Calculations on hexagonal Ni3In with r2SCAN yield a volume of 13 Å³ per atom. Calculations on Ti2CrRh [Fm-3m] with r2SCAN yield a volume of 14 Å³ per atom. Calculations on RhCd4 [Im-3m] with r2SCAN yield a volume of 24 Å³ per atom. With r2SCAN, we obtain for Sb2O3 [Pccn] a volume of 17 Å³ per atom. When Sb2O3 (Pccn) is measured, the volume is 16.56 Å³/atom (diffraction). Calculations on TaMoO5 [C2/c] with r²SCAN+U yield a volume of 12 Å³ per atom. With r2SCAN, we obtain for tetragonal Ba2YTaO6 a volume of 15 Å³ per atom. With r2SCAN, we obtain for Th5AsP4 [Immm] a volume of 26 Å³ per atom. Calculations on Cu6FeO8 [Fm-3m] with r²SCAN+U+rVV10 yield a volume of 12 Å³ per atom.